Relaxed structures from a DFT study of interstitial Ar in MoS2 (R3m)

They can include metastable forms and reference structures, such as a clean host or a free molecule. Learned potentials proposed many of the starting structures, and made any amorphous part.

A periodic cell (ArMo16S32), relaxed in r2SCAN+rVV10 with forces of up to 0.22 eV/Å left:
49
Lattice="6.3508 -3.6667 -6.1949 0 7.3333 -6.1949 6.3508 3.6667 6.1949" pbc="T T T"
Ar 7.938 4.573 -9.354
S 4.799 0.984 -7.751
S 7.939 1.002 -7.699
S 3.251 3.661 -7.749
S 4.835 6.371 -7.697
S 11.046 6.373 -7.696
S 6.325 3.651 -7.489
S 9.553 3.654 -7.489
S 7.942 6.442 -7.498
Mo 3.181 1.836 -6.197
Mo 6.344 1.802 -6.069
Mo 9.535 1.803 -6.07
Mo 4.732 4.589 -6.068
Mo 11.147 4.589 -6.068
Mo 6.332 7.353 -6.074
Mo 9.548 7.353 -6.073
Mo 7.94 4.582 -5.96
S 6.254 -1.774 -4.824
S 1.59 6.306 -4.818
S 7.941 0.814 -4.574
S 4.709 0.863 -4.622
S 3.104 3.643 -4.617
S 4.676 6.468 -4.577
S 11.205 6.468 -4.576
S 6.297 3.633 -4.468
S 9.582 3.633 -4.468
S 7.94 6.48 -4.472
S 3.199 1.846 -1.645
S 6.393 1.765 -1.563
S 9.486 1.765 -1.562
S 7.94 4.585 -1.556
S 4.729 4.65 -1.557
S 6.278 7.328 -1.554
Mo 3.187 -0.008 -0.08
Mo 1.589 2.765 -0.082
Mo 4.82 2.778 -0.098
Mo 11.059 2.779 -0.097
Mo 7.94 8.189 -0.089
Mo 7.939 2.743 -0.01
Mo 6.348 5.502 -0.003
S 3.275 1.891 1.371
S 7.939 4.579 1.542
S 6.339 1.902 1.57
S 9.54 1.903 1.571
S 4.819 4.53 1.571
S 6.424 7.309 1.577
S 7.94 2.72 4.551
S 6.329 5.514 4.551
Mo 6.343 3.659 6.116

A periodic cell (ArMo16S32, charge +2), relaxed in r2SCAN+rVV10 with forces of up to 0.16 eV/Å left:
49
Lattice="6.3508 -3.6667 -6.1949 0 7.3333 -6.1949 6.3508 3.6667 6.1949" pbc="T T T"
S 7.913 1.043 -7.835
S 4.858 6.325 -7.826
S 3.179 3.654 -7.733
S 6.405 3.696 -7.703
S 9.531 3.64 -7.565
S 7.913 6.434 -7.543
S 11.15 6.434 -7.537
Mo 7.749 -0.809 -6.4
Mo 3.181 7.111 -6.388
Mo 3.18 1.831 -6.189
Mo 6.355 1.855 -6.188
Mo 4.791 4.564 -6.184
Mo 7.932 4.57 -6.054
Mo 11.131 4.57 -6.051
Mo 0.058 7.358 -6.145
Mo 6.304 7.357 -6.148
Mo 9.531 7.349 -6.046
S 6.388 -1.773 -4.668
S 7.909 0.864 -4.674
S 1.659 6.409 -4.662
S 4.703 6.408 -4.664
S 4.759 0.916 -4.639
S 6.32 3.639 -4.571
S 3.18 3.655 -4.632
S 9.53 3.594 -4.529
S 7.883 6.445 -4.522
S 11.178 6.446 -4.52
S 3.179 1.826 -1.7
S 6.48 1.793 -1.635
S 12.58 1.794 -1.633
S 4.796 4.709 -1.64
S 7.853 9.992 -1.63
S 9.53 1.766 -1.511
S 7.954 4.584 -1.539
S 11.105 4.584 -1.54
S 6.304 7.362 -1.506
Mo 4.961 2.857 -0.207
Mo 7.974 2.73 0.01
Mo 11.087 2.73 0.011
Mo 3.18 5.448 0.035
Mo 6.356 5.522 0.008
Mo 7.921 8.231 0.012
S 3.178 1.837 0.624
S 6.322 1.892 1.524
S 4.801 4.529 1.521
S 9.53 1.874 1.632
S 7.951 4.582 1.556
S 6.391 7.306 1.626
Ar 3.193 1.905 2.898

A periodic cell (ArMo16S32, charge -2), relaxed in r2SCAN+rVV10 with forces of up to 0.19 eV/Å left:
49
Lattice="6.3508 -3.6667 -6.1949 0 7.3333 -6.1949 6.3508 3.6667 6.1949" pbc="T T T"
S 7.897 1.019 -7.746
S 4.758 6.325 -7.749
S 3.143 3.623 -7.645
S 6.348 3.668 -7.644
S 7.996 6.377 -7.607
S 9.529 3.654 -7.542
Mo 7.838 -0.881 -6.298
Mo 3.109 7.23 -6.261
Mo 6.303 7.285 -6.174
Mo 3.142 1.821 -6.106
Mo 6.299 1.823 -6.12
Mo 9.454 1.781 -6.118
Mo 4.735 4.551 -6.112
Mo 7.912 4.559 -6.054
Mo 1.59 4.461 -6.042
Mo 11.143 4.537 -5.953
Mo 9.499 7.35 -5.973
S 6.257 -1.975 -4.845
S 7.859 0.818 -4.601
S 4.691 6.427 -4.624
S 4.719 0.907 -4.536
S 3.194 3.605 -4.509
S 6.306 3.64 -4.539
S 9.466 3.578 -4.479
S 1.621 6.343 -4.547
S 7.855 6.412 -4.527
S 11.051 6.377 -4.447
S 12.475 2.434 -1.774
S 3.049 1.756 -1.635
S 6.312 1.766 -1.58
S 9.511 1.711 -1.495
S 4.69 4.576 -1.536
S 7.897 4.578 -1.514
S 11.011 4.667 -1.496
S 7.9 9.782 -1.505
S 6.294 7.33 -1.424
Mo 4.673 2.672 -0.075
Mo 7.887 2.705 -0.012
Mo 10.947 2.833 0.04
Mo 6.295 5.437 0.049
Mo 6.297 10.585 0.085
S 2.976 1.759 1.356
S 6.29 1.803 1.482
S 4.678 4.466 1.526
S 9.427 1.865 1.641
S 7.892 4.513 1.567
S 6.337 7.213 1.675
Ar 4.376 2.167 3.595
S 6.173 4.157 4.104

A periodic cell (ArMo16S32, charge -2, atomic moments summing to 1.8 μB), relaxed in r2SCAN+rVV10 with forces of up to 0.21 eV/Å left:
49
Lattice="6.3508 -3.6667 -6.1949 0 7.3333 -6.1949 6.3508 3.6667 6.1949" pbc="T T T"
S 6.183 -1.211 -7.988
S 7.897 1.009 -7.74
S 6.327 3.653 -7.652
S 4.756 6.322 -7.744
S 9.489 3.639 -7.577
S 7.967 6.351 -7.631
Mo 7.851 -0.884 -6.282
Mo 3.132 7.234 -6.236
Mo 6.307 7.275 -6.172
Mo 6.29 1.814 -6.124
Mo 9.451 1.782 -6.125
Mo 1.578 4.467 -6.064
Mo 4.726 4.54 -6.116
Mo 7.896 4.536 -6.062
Mo 11.049 4.495 -5.952
Mo 9.492 7.298 -6.011
S 6.294 -1.897 -4.747
S 7.863 0.827 -4.599
S 4.709 0.894 -4.553
S 1.62 6.342 -4.556
S 4.705 6.41 -4.612
S 3.171 3.599 -4.527
S 6.287 3.623 -4.542
S 9.433 3.56 -4.472
S 7.856 6.392 -4.527
S 11.077 6.369 -4.482
S 3.07 1.75 -1.619
S 6.32 1.762 -1.572
S 9.52 1.706 -1.488
S 4.693 4.572 -1.538
S 7.89 4.564 -1.521
S 11.012 4.637 -1.495
S 9.487 7.288 -1.468
S 7.9 9.845 -1.455
S 6.258 7.332 -1.415
Mo 4.684 2.675 -0.066
Mo 7.898 2.698 -0.007
Mo 10.997 2.791 0.045
Mo 6.294 5.438 0.045
Mo 9.48 5.475 0.072
Mo 6.315 10.787 0.123
S 3.006 1.764 1.381
S 6.301 1.796 1.489
S 4.678 4.474 1.521
S 9.452 1.835 1.632
S 7.899 4.512 1.563
S 6.331 7.233 1.651
Ar 4.394 2.193 3.636
S 6.17 4.191 4.047

A periodic cell (ArMo16S32, charge -1, atomic moments summing to 0.9 μB), relaxed in r2SCAN+rVV10 with forces of up to 0.15 eV/Å left:
49
Lattice="6.3508 -3.6667 -6.1949 0 7.3333 -6.1949 6.3508 3.6667 6.1949" pbc="T T T"
S 6.177 -1.217 -7.993
S 7.906 1.023 -7.74
S 4.746 6.323 -7.743
S 6.334 3.659 -7.649
S 9.518 3.652 -7.552
S 7.951 6.352 -7.637
Mo 7.858 -0.878 -6.291
Mo 3.113 7.237 -6.247
Mo 6.299 7.28 -6.175
Mo 6.299 1.818 -6.121
Mo 9.461 1.784 -6.116
Mo 4.725 4.544 -6.114
Mo 7.904 4.551 -6.061
Mo 1.564 4.463 -6.048
Mo 11.114 4.541 -5.961
Mo 9.477 7.295 -6.02
S 6.297 -1.928 -4.783
S 7.866 0.828 -4.598
S 4.715 0.885 -4.558
S 4.691 6.415 -4.618
S 3.175 3.596 -4.522
S 6.295 3.631 -4.541
S 9.464 3.581 -4.481
S 1.61 6.345 -4.546
S 7.85 6.405 -4.528
S 11.058 6.384 -4.463
S 3.069 1.757 -1.627
S 6.313 1.765 -1.577
S 9.504 1.713 -1.486
S 4.693 4.573 -1.535
S 7.887 4.564 -1.516
S 11.015 4.642 -1.489
S 9.48 7.288 -1.455
S 7.89 9.814 -1.478
S 6.276 7.331 -1.426
Mo 4.684 2.676 -0.065
Mo 7.888 2.698 -0.005
Mo 10.996 2.78 0.036
Mo 6.293 5.438 0.047
Mo 9.479 5.471 0.077
Mo 6.302 10.699 0.115
S 2.998 1.764 1.37
S 6.292 1.796 1.493
S 4.684 4.472 1.534
S 9.45 1.835 1.628
S 7.896 4.509 1.567
S 6.315 7.226 1.663
Ar 4.369 2.208 3.628
S 6.217 4.169 4.079

A periodic cell (ArMo16S32, charge -1, atomic moments summing to 2.6 μB), relaxed in r2SCAN+rVV10 with forces of up to 0.19 eV/Å left:
49
Lattice="6.3508 -3.6667 -6.1949 0 7.3333 -6.1949 6.3508 3.6667 6.1949" pbc="T T T"
S 6.165 -1.18 -8.006
S 7.893 0.993 -7.734
S 6.316 3.647 -7.662
S 4.753 6.327 -7.73
S 9.467 3.601 -7.612
S 7.932 6.359 -7.65
Mo 7.843 -0.894 -6.272
Mo 3.139 7.232 -6.215
Mo 6.302 7.273 -6.163
Mo 6.291 1.814 -6.122
Mo 9.45 1.773 -6.128
Mo 4.728 4.539 -6.113
Mo 7.894 4.534 -6.085
Mo 0.037 7.174 -6.082
Mo 11.046 4.445 -6.007
Mo 9.442 7.33 -6.04
S 6.293 -1.878 -4.725
S 7.862 0.825 -4.599
S 4.707 0.894 -4.553
S 4.712 6.399 -4.598
S 11.077 6.366 -4.598
S 3.163 3.601 -4.531
S 6.298 3.626 -4.546
S 9.438 3.559 -4.495
S 1.633 6.325 -4.547
S 7.855 6.387 -4.536
S 3.079 1.75 -1.597
S 6.308 1.766 -1.554
S 9.493 1.739 -1.496
S 4.695 4.552 -1.527
S 7.889 4.556 -1.514
S 11.009 4.646 -1.491
S 9.496 7.28 -1.473
S 7.939 9.847 -1.461
S 6.275 7.292 -1.443
Mo 4.683 2.675 -0.038
Mo 7.89 2.704 0.009
Mo 10.995 2.793 0.043
Mo 6.297 5.431 0.047
Mo 9.476 5.473 0.077
Mo 7.925 8.131 0.112
S 3.01 1.765 1.414
S 6.295 1.79 1.516
S 4.679 4.48 1.542
S 9.451 1.842 1.637
S 7.898 4.517 1.575
S 6.326 7.235 1.635
Ar 4.393 2.214 3.733
S 6.216 4.208 4.072

A periodic cell (ArMo16S32, charge +1, atomic moments summing to 0.9 μB), relaxed in r2SCAN+rVV10:
49
Lattice="6.3508 -3.6667 -6.1949 0 7.3333 -6.1949 6.3508 3.6667 6.1949" pbc="T T T"
S 7.933 1.037 -7.842
S 4.866 6.341 -7.834
S 6.416 3.701 -7.698
S 9.531 3.634 -7.533
S 7.894 6.442 -7.502
S 11.171 6.444 -7.491
Mo 6.358 1.843 -6.202
Mo 4.781 4.572 -6.197
Mo 0.065 7.361 -6.129
Mo 6.298 7.359 -6.136
Mo 7.93 4.571 -6.032
Mo 11.132 4.57 -6.027
Mo 9.531 7.349 -6.022
S 6.42 -1.758 -4.691
S 7.919 0.833 -4.7
S 4.767 0.913 -4.656
S 1.69 6.429 -4.684
S 4.674 6.43 -4.687
S 6.303 3.629 -4.576
S 3.181 3.659 -4.649
S 9.529 3.585 -4.507
S 7.872 6.451 -4.5
S 11.188 6.452 -4.496
Ar 9.551 -1.739 -3.095
S 3.177 1.824 -1.842
S 6.461 1.778 -1.639
S 12.598 1.778 -1.636
S 7.947 4.582 -1.555
S 11.112 4.581 -1.555
S 4.775 4.702 -1.646
S 9.529 7.326 -1.552
S 7.843 10.009 -1.636
S 9.53 1.752 -1.507
S 6.293 7.368 -1.5
Mo 1.486 2.809 -0.251
Mo 4.872 2.807 -0.251
Mo 3.181 -0.136 -0.248
Mo 7.959 2.734 -0.006
Mo 11.102 2.734 -0.005
Mo 3.18 5.449 0.039
Mo 6.353 5.509 -0.006
Mo 9.531 5.495 -0.01
Mo 7.931 8.238 0.001
S 3.176 1.823 0.802
S 6.29 1.905 1.501
S 4.79 4.497 1.495
S 7.943 4.578 1.539
S 9.53 1.893 1.623
S 6.408 7.294 1.621

A periodic cell (ArMo32S64), relaxed in r2SCAN+rVV10:
97
Lattice="-12.7017 0 0 -6.3508 -11 0 -6.3508 -3.6667 12.3898" pbc="T T T"
Mo -19.047 -10.995 0.126
Mo -15.882 -10.997 0.125
Mo -17.465 -8.254 0.126
Mo -14.289 -8.249 0.132
Mo -11.114 -8.248 0.137
Mo -7.939 -8.248 0.134
Mo -12.701 -5.499 0.136
Mo -9.528 -5.5 0.137
Mo -11.114 -2.749 0.134
Mo -12.721 -10.977 0.218
Mo -9.506 -10.976 0.219
Mo -15.868 -5.526 0.217
Mo -6.361 -5.527 0.219
Mo -14.26 -2.743 0.218
Mo -7.968 -2.743 0.219
Mo -4.763 -2.749 0.27
S -15.883 -9.169 1.673
S -6.345 -9.169 1.674
S -12.709 -9.125 1.712
S -9.52 -9.125 1.713
S -4.763 -6.468 1.736
S -14.258 -6.442 1.711
S -11.115 -6.416 1.677
S -7.971 -6.442 1.713
S -12.663 -3.68 1.713
S -9.565 -3.681 1.713
S -11.114 -0.909 1.674
S -7.984 -0.89 1.736
S -1.541 -0.889 1.736
S -6.379 -3.682 1.785
S -3.147 -3.682 1.784
S -4.763 -0.883 1.785
S -12.749 -11.013 4.53
S -9.478 -11.013 4.531
S -11.113 -8.266 4.489
S -15.914 -5.532 4.532
S -12.717 -5.488 4.489
S -9.508 -5.488 4.49
S -6.312 -5.531 4.531
S -14.278 -2.699 4.532
S -7.948 -2.698 4.531
S -19.028 -10.984 4.604
S -15.9 -10.984 4.604
S -17.464 -8.275 4.604
S -14.327 -8.27 4.555
S -7.899 -8.269 4.554
S -11.113 -2.704 4.555
S -4.762 -2.748 4.556
Mo -11.115 -10.134 6.018
Mo -12.715 -7.339 6.039
Mo -9.512 -7.339 6.039
Mo -14.336 -4.555 6.02
Mo -11.114 -4.565 6.039
Mo -7.891 -4.554 6.019
Mo -14.293 -10.081 6.13
Mo -7.935 -10.081 6.13
Mo -15.88 -7.334 6.13
Mo -6.348 -7.334 6.13
Mo -4.763 -4.586 6.096
Mo -12.7 -1.828 6.13
Mo -9.528 -1.827 6.13
Mo -6.355 -1.828 6.096
Mo -3.171 -1.828 6.096
Mo -17.465 -10.081 6.177
S -11.113 -8.362 7.503
S -12.8 -5.441 7.503
S -9.426 -5.44 7.503
S -12.677 -11.002 7.648
S -9.551 -11.001 7.648
S -15.869 -5.475 7.649
S -6.358 -5.475 7.649
S -14.305 -2.767 7.648
S -7.921 -2.765 7.648
S -19.07 -11.008 7.713
S -15.859 -11.008 7.713
S -17.465 -8.228 7.714
S -14.258 -8.23 7.667
S -7.969 -8.23 7.667
S -11.113 -2.784 7.667
S -4.763 -2.747 7.655
Ar -11.115 -6.416 9.244
S -19.053 -12.855 10.987
S -15.876 -12.854 10.988
S -22.224 -12.83 10.952
S -12.705 -12.829 10.953
S -20.66 -10.071 10.987
S -17.465 -10.082 10.964
S -14.27 -10.072 10.988
S -11.114 -10.052 11.013
S -19.07 -7.321 10.987
S -15.858 -7.321 10.988
S -17.464 -4.587 10.952
S -14.262 -4.598 11.013
S -7.963 -4.596 11.013
S -9.473 -7.361 11.149
S -12.753 -7.362 11.151
S -11.112 -4.524 11.15

A periodic cell (ArMo16S32), relaxed in HSE06:
49
Lattice="6.3508 -3.6667 -6.1949 0 7.3333 -6.1949 6.3508 3.6667 6.1949" pbc="T T T"
Ar 7.938 4.573 -9.354
S 4.799 0.985 -7.732
S 7.938 1.003 -7.68
S 3.25 3.661 -7.73
S 4.834 6.372 -7.678
S 11.046 6.374 -7.677
S 6.324 3.652 -7.469
S 9.553 3.655 -7.47
S 7.941 6.443 -7.479
Mo 3.181 1.835 -6.197
Mo 6.345 1.801 -6.069
Mo 9.535 1.802 -6.07
Mo 4.733 4.588 -6.068
Mo 11.147 4.588 -6.068
Mo 6.333 7.352 -6.074
Mo 9.548 7.352 -6.073
Mo 7.94 4.582 -5.96
S 6.254 -1.774 -4.843
S 1.59 6.306 -4.837
S 7.941 0.814 -4.593
S 4.709 0.863 -4.641
S 3.104 3.643 -4.636
S 4.676 6.468 -4.596
S 11.205 6.468 -4.595
S 6.297 3.633 -4.487
S 9.582 3.633 -4.487
S 7.94 6.48 -4.491
S 3.199 1.847 -1.626
S 6.393 1.766 -1.544
S 9.486 1.766 -1.543
S 7.939 4.586 -1.537
S 4.729 4.651 -1.538
S 6.278 7.329 -1.535
Mo 3.187 -0.009 -0.08
Mo 1.59 2.764 -0.082
Mo 4.82 2.777 -0.098
Mo 11.059 2.778 -0.097
Mo 7.94 8.188 -0.089
Mo 7.94 2.743 -0.01
Mo 6.348 5.502 -0.003
S 3.275 1.891 1.352
S 7.939 4.579 1.523
S 6.339 1.902 1.551
S 9.54 1.903 1.552
S 4.819 4.53 1.552
S 6.424 7.309 1.558
S 7.939 2.721 4.57
S 6.328 5.514 4.57
Mo 6.344 3.658 6.116

A periodic cell (ArMo16S32, charge +2), relaxed in HSE06 with forces of up to 0.29 eV/Å left:
49
Lattice="6.3508 -3.6667 -6.1949 0 7.3333 -6.1949 6.3508 3.6667 6.1949" pbc="T T T"
S 7.905 1.049 -7.814
S 4.86 6.315 -7.804
S 4.752 0.918 -7.717
S 3.179 3.65 -7.714
S 6.403 3.695 -7.687
S 9.531 3.644 -7.56
S 7.915 6.433 -7.543
S 11.149 6.433 -7.537
Mo 7.739 -0.802 -6.391
Mo 3.181 7.101 -6.375
Mo 3.18 1.83 -6.187
Mo 6.348 1.859 -6.186
Mo 4.79 4.559 -6.18
Mo 7.929 4.571 -6.062
Mo 11.133 4.571 -6.06
Mo 9.53 7.353 -6.056
S 6.38 -1.77 -4.683
S 4.757 0.916 -4.652
S 7.903 0.87 -4.689
S 1.656 6.401 -4.675
S 4.706 6.4 -4.676
S 6.321 3.64 -4.588
S 9.53 3.594 -4.559
S 3.181 3.651 -4.644
S 7.882 6.447 -4.552
S 11.179 6.448 -4.55
S 3.179 1.826 -1.647
S 6.489 1.796 -1.616
S 12.572 1.797 -1.613
S 4.804 4.715 -1.619
S 7.851 9.982 -1.607
S 9.53 1.767 -1.5
S 7.957 4.585 -1.522
S 6.307 7.361 -1.49
Mo 4.971 2.863 -0.199
Mo 0.062 0.029 0.047
Mo 6.299 0.028 0.044
Mo 7.98 2.731 0.01
Mo 11.081 2.731 0.011
Mo 3.18 5.443 0.031
Mo 6.362 5.524 0.009
Mo 7.921 8.226 0.016
S 3.179 1.839 0.615
S 6.331 1.896 1.51
S 4.807 4.535 1.506
S 7.953 4.582 1.543
S 9.53 1.872 1.616
S 6.39 7.305 1.609
Ar 3.193 1.897 2.888

A periodic cell (ArMo16S32, charge -2), relaxed in HSE06:
49
Lattice="6.3508 -3.6667 -6.1949 0 7.3333 -6.1949 6.3508 3.6667 6.1949" pbc="T T T"
S 7.897 1.022 -7.727
S 4.758 6.322 -7.726
S 3.147 3.62 -7.632
S 6.348 3.668 -7.628
S 7.996 6.38 -7.584
S 9.528 3.657 -7.533
Mo 7.846 -0.876 -6.299
Mo 3.108 7.232 -6.258
Mo 6.3 7.287 -6.168
Mo 3.135 1.821 -6.107
Mo 6.298 1.824 -6.121
Mo 9.457 1.781 -6.117
Mo 4.735 4.548 -6.111
Mo 7.911 4.554 -6.057
Mo 1.593 4.449 -6.042
Mo 11.147 4.537 -5.97
Mo 9.492 7.366 -5.97
S 6.256 -1.98 -4.879
S 7.859 0.82 -4.622
S 4.716 0.912 -4.556
S 6.307 3.638 -4.557
S 1.625 6.333 -4.568
S 4.689 6.422 -4.643
S 3.197 3.601 -4.524
S 9.472 3.581 -4.505
S 7.855 6.41 -4.546
S 11.052 6.375 -4.476
S 12.48 2.434 -1.755
S 3.055 1.756 -1.611
S 6.311 1.762 -1.557
S 9.504 1.722 -1.476
S 4.688 4.575 -1.515
S 7.897 4.577 -1.495
S 11.01 4.669 -1.48
S 7.904 9.771 -1.489
S 6.303 7.328 -1.413
Mo 4.675 2.675 -0.066
Mo 7.876 2.708 -0.006
Mo 10.944 2.84 0.037
Mo 6.291 5.436 0.049
Mo 6.308 10.565 0.078
S 2.981 1.759 1.351
S 6.284 1.801 1.478
S 4.682 4.466 1.519
S 9.426 1.881 1.624
S 7.887 4.516 1.556
S 6.328 7.211 1.661
Ar 4.362 2.174 3.592
S 6.185 4.159 4.118

A periodic cell (ArMo16S32, charge -1, net moment 1 μB), relaxed in HSE06 with forces of up to 0.14 eV/Å left:
49
Lattice="6.3508 -3.6667 -6.1949 0 7.3333 -6.1949 6.3508 3.6667 6.1949" pbc="T T T"
S 6.184 -1.21 -7.973
S 7.906 1.023 -7.721
S 4.744 6.321 -7.722
S 3.133 3.616 -7.639
S 9.509 3.648 -7.55
S 6.328 3.655 -7.637
S 7.939 6.346 -7.626
Mo 7.867 -0.873 -6.287
Mo 3.116 7.239 -6.241
Mo 6.295 7.28 -6.172
Mo 6.297 1.818 -6.122
Mo 9.463 1.783 -6.116
Mo 1.573 4.453 -6.051
Mo 4.724 4.54 -6.115
Mo 7.897 4.546 -6.069
Mo 11.099 4.521 -5.972
Mo 9.454 7.297 -6.031
S 6.297 -1.914 -4.801
S 7.867 0.834 -4.616
S 4.712 0.891 -4.575
S 6.294 3.629 -4.561
S 1.623 6.333 -4.562
S 4.692 6.41 -4.636
S 3.179 3.591 -4.537
S 9.457 3.579 -4.504
S 7.845 6.4 -4.549
S 11.061 6.383 -4.512
S 3.076 1.758 -1.6
S 6.312 1.763 -1.553
S 9.496 1.724 -1.466
S 4.692 4.57 -1.512
S 7.887 4.564 -1.496
S 11.015 4.648 -1.479
S 7.899 9.807 -1.457
S 6.282 7.325 -1.408
Mo 4.686 2.677 -0.055
Mo 7.88 2.7 0
Mo 10.995 2.796 0.028
Mo 6.29 5.435 0.051
Mo 9.477 5.471 0.076
Mo 6.334 10.715 0.113
S 3.005 1.765 1.372
S 6.29 1.793 1.488
S 4.687 4.471 1.527
S 9.452 1.845 1.605
S 7.893 4.51 1.557
S 6.315 7.223 1.65
Ar 4.364 2.215 3.635
S 6.227 4.179 4.096

A periodic cell (ArMo16S32, charge +1, net moment 1 μB), relaxed in HSE06 with forces of up to 0.11 eV/Å left:
49
Lattice="6.3508 -3.6667 -6.1949 0 7.3333 -6.1949 6.3508 3.6667 6.1949" pbc="T T T"
S 7.93 1.041 -7.821
S 4.868 6.335 -7.812
S 4.759 0.915 -7.733
S 3.178 3.656 -7.729
S 6.414 3.699 -7.684
S 9.531 3.642 -7.533
S 7.899 6.44 -7.504
S 11.168 6.442 -7.493
Mo 3.181 7.191 -6.429
Mo 6.354 1.845 -6.201
Mo 4.781 4.567 -6.194
Mo 0.065 7.361 -6.132
Mo 6.298 7.359 -6.138
Mo 7.927 4.571 -6.041
Mo 11.135 4.57 -6.037
Mo 9.53 7.352 -6.033
S 6.415 -1.756 -4.707
S 7.916 0.836 -4.717
S 4.765 0.913 -4.669
S 3.181 3.656 -4.661
S 1.688 6.423 -4.699
S 4.676 6.423 -4.702
S 6.304 3.629 -4.595
S 9.529 3.587 -4.537
S 7.874 6.451 -4.529
S 11.187 6.452 -4.525
Ar 9.553 -1.735 -3.095
S 3.178 1.823 -1.795
S 6.466 1.778 -1.618
S 12.593 1.778 -1.615
S 4.779 4.705 -1.625
S 7.842 10.003 -1.614
S 9.53 1.755 -1.494
S 7.949 4.582 -1.538
S 6.295 7.366 -1.486
Mo 1.48 2.813 -0.241
Mo 4.877 2.811 -0.24
Mo 7.961 2.736 -0.005
Mo 11.099 2.736 -0.004
Mo 3.18 5.451 0.035
Mo 6.356 5.51 -0.005
Mo 9.53 5.496 -0.008
Mo 7.93 8.234 0.003
S 3.176 1.823 0.808
S 6.295 1.907 1.485
S 4.793 4.501 1.478
S 7.945 4.579 1.526
S 9.529 1.893 1.604
S 6.407 7.293 1.602

A periodic cell (ArMo16S32), relaxed in DD-RSH-CAM:
49
Lattice="6.3508 -3.6667 -6.1949 0 7.3333 -6.1949 6.3508 3.6667 6.1949" pbc="T T T"
Ar 7.938 4.573 -9.354
S 4.799 0.985 -7.731
S 7.938 1.003 -7.68
S 3.25 3.661 -7.729
S 4.834 6.372 -7.678
S 11.046 6.374 -7.676
S 6.324 3.652 -7.469
S 9.553 3.655 -7.47
S 7.941 6.443 -7.478
Mo 3.181 1.835 -6.197
Mo 6.345 1.801 -6.069
Mo 9.535 1.802 -6.07
Mo 4.733 4.588 -6.068
Mo 11.147 4.588 -6.068
Mo 6.333 7.352 -6.074
Mo 9.548 7.352 -6.073
Mo 7.94 4.582 -5.96
S 6.254 -1.774 -4.844
S 1.59 6.306 -4.837
S 7.941 0.814 -4.593
S 4.709 0.863 -4.642
S 3.104 3.643 -4.637
S 4.676 6.468 -4.596
S 11.205 6.468 -4.595
S 6.297 3.633 -4.488
S 9.582 3.633 -4.488
S 7.94 6.48 -4.492
S 3.199 1.847 -1.625
S 6.393 1.766 -1.543
S 9.486 1.766 -1.542
S 7.939 4.586 -1.537
S 4.729 4.651 -1.537
S 6.278 7.329 -1.534
Mo 3.187 -0.009 -0.08
Mo 1.59 2.764 -0.082
Mo 4.82 2.777 -0.098
Mo 11.059 2.778 -0.097
Mo 7.94 8.188 -0.089
Mo 7.94 2.743 -0.01
Mo 6.348 5.502 -0.003
S 3.275 1.891 1.351
S 7.939 4.579 1.522
S 6.339 1.902 1.551
S 9.54 1.903 1.551
S 4.819 4.53 1.552
S 6.424 7.309 1.558
S 7.939 2.721 4.571
S 6.328 5.514 4.57
Mo 6.344 3.658 6.116

A periodic cell (ArMo16S32, charge +2), relaxed in DD-RSH-CAM with forces of up to 0.26 eV/Å left:
49
Lattice="6.3508 -3.6667 -6.1949 0 7.3333 -6.1949 6.3508 3.6667 6.1949" pbc="T T T"
S 7.906 1.049 -7.814
S 4.86 6.315 -7.805
S 4.752 0.918 -7.717
S 3.179 3.65 -7.714
S 6.403 3.694 -7.686
S 9.531 3.644 -7.557
S 7.915 6.433 -7.54
S 11.148 6.433 -7.534
Mo 7.739 -0.803 -6.393
Mo 3.181 7.102 -6.377
Mo 3.18 1.83 -6.188
Mo 6.349 1.858 -6.186
Mo 4.789 4.559 -6.181
Mo 7.929 4.571 -6.061
Mo 11.133 4.57 -6.058
Mo 9.53 7.354 -6.054
S 6.38 -1.769 -4.684
S 4.757 0.916 -4.653
S 7.902 0.87 -4.69
S 1.657 6.4 -4.675
S 4.705 6.399 -4.677
S 6.32 3.639 -4.588
S 9.53 3.594 -4.558
S 3.181 3.65 -4.644
S 7.882 6.447 -4.551
S 11.179 6.448 -4.549
S 3.179 1.827 -1.653
S 6.489 1.796 -1.617
S 12.572 1.797 -1.614
S 4.803 4.716 -1.62
S 7.851 9.983 -1.608
S 9.53 1.767 -1.5
S 7.957 4.585 -1.522
S 6.307 7.361 -1.489
Mo 4.971 2.863 -0.2
Mo 0.062 0.028 0.048
Mo 6.299 0.028 0.045
Mo 7.98 2.731 0.01
Mo 11.081 2.731 0.011
Mo 3.18 5.443 0.032
Mo 6.362 5.523 0.009
Mo 7.922 8.226 0.016
S 3.179 1.839 0.611
S 6.331 1.896 1.509
S 4.807 4.535 1.505
S 7.954 4.582 1.542
S 9.53 1.873 1.616
S 6.391 7.305 1.608
Ar 3.193 1.898 2.891

A periodic cell (ArMo16S32, charge -2), relaxed in DD-RSH-CAM:
49
Lattice="6.3508 -3.6667 -6.1949 0 7.3333 -6.1949 6.3508 3.6667 6.1949" pbc="T T T"
S 7.897 1.023 -7.728
S 4.758 6.322 -7.726
S 3.146 3.62 -7.631
S 6.348 3.667 -7.627
S 7.996 6.379 -7.583
S 9.529 3.658 -7.53
Mo 7.845 -0.875 -6.299
Mo 3.108 7.232 -6.259
Mo 6.3 7.286 -6.168
Mo 3.136 1.82 -6.107
Mo 6.298 1.823 -6.121
Mo 9.457 1.781 -6.116
Mo 4.734 4.547 -6.112
Mo 7.91 4.554 -6.055
Mo 1.592 4.45 -6.042
Mo 11.148 4.535 -5.966
Mo 9.487 7.364 -5.967
S 6.258 -1.979 -4.879
S 7.86 0.821 -4.622
S 4.716 0.912 -4.555
S 6.306 3.637 -4.557
S 1.625 6.333 -4.569
S 4.689 6.422 -4.644
S 3.197 3.6 -4.525
S 9.471 3.581 -4.504
S 7.852 6.409 -4.544
S 11.051 6.376 -4.478
S 12.48 2.436 -1.757
S 3.055 1.757 -1.612
S 6.311 1.762 -1.557
S 9.505 1.72 -1.473
S 4.689 4.575 -1.515
S 7.897 4.577 -1.495
S 11.011 4.669 -1.48
S 7.903 9.772 -1.49
S 6.301 7.328 -1.412
Mo 4.675 2.675 -0.068
Mo 7.877 2.708 -0.006
Mo 10.946 2.84 0.037
Mo 6.292 5.436 0.048
Mo 6.309 10.57 0.078
S 2.981 1.76 1.349
S 6.285 1.801 1.476
S 4.683 4.467 1.517
S 9.427 1.881 1.624
S 7.887 4.515 1.556
S 6.329 7.21 1.662
Ar 4.362 2.174 3.591
S 6.186 4.159 4.118
